Al2GaInO6 (Cm) was studied in DFT (r2SCAN), where its calculated minimum vertical band gap equals 3.520 eV.
zirconium(IV) silicate (Cmmm) was studied in GW (G0W0@PBEsol), where its calculated minimum vertical band gap equals 3.291 eV.
Within AM05, rutile SnO2 (P42/mnm) (-2% biaxial strain in the (110) plane) is found to have a calculated minimum vertical band gap of 1.322 eV. When unstrained SnO2 (tetragonal, P42/mnm) is measured, the band gap is 3.6 eV.
BiAsSeTe2 (R3m) was studied in r2SCAN+D3(BJ), where its calculated minimum vertical band gap equals 0.426 eV.
Within HSE06@PBE, Al4Se3S (P3m1) (using the Ga4Se3S cell parameters) is found to have a calculated minimum vertical band gap of 2.652 eV.
Within PBE0@PBE, SnCaO2 (R3m) is found to have a calculated minimum vertical band gap of 3.912 eV.
CdZn5S6 (P3m1) (+3% biaxial strain in the (0001) plane) was studied in hybrid DFT (HSE06), where its calculated minimum vertical band gap equals 2.929 eV.
Ga4Se3S (P3m1) (-4.5% equibiaxial strain in (0001)) was studied in rev-vdW-DF2, where its calculated minimum vertical band gap equals 1.788 eV.
Within DFT (LDA), AlIn5P3As3 (P3m1) is found to have a calculated minimum vertical band gap of 0.171 eV.
MoTiLi2O6 (R3) was studied in AM05, where its calculated minimum vertical band gap equals 3.130 eV.
strontium hafnium oxide (R3m) (using the SrTiO3 cell parameters) was studied in hybrid DFT (HSE06), where its calculated minimum vertical band gap equals 5.947 eV. Measurements on SrHfO3 (Pnma) find a band gap of 6.1 eV (film, spectroscopic ellipsometry).
Within HSE06@PBE, Be4I5Br3 (P1) (at p = 1 GPa) is found to have a calculated minimum vertical band gap of 5.040 eV.
TiHfPb2O6 (P4/mmm) (at p = 5 GPa) was studied in DFT (LDA), where its calculated minimum vertical band gap equals 1.508 eV.
SiGe5N8 (I-4) (+1% equibiaxial strain in (001)) was studied in HSE06@PBE, where its calculated minimum vertical band gap equals 3.357 eV.
Within GW (G0W0@PBE), Zn3O2S (Imm2) is found to have a calculated minimum vertical band gap of 1.485 eV.
Within HSE06@PBE, ZrHfSr2O6 (P4/mmm) is found to have a calculated minimum vertical band gap of 5.686 eV.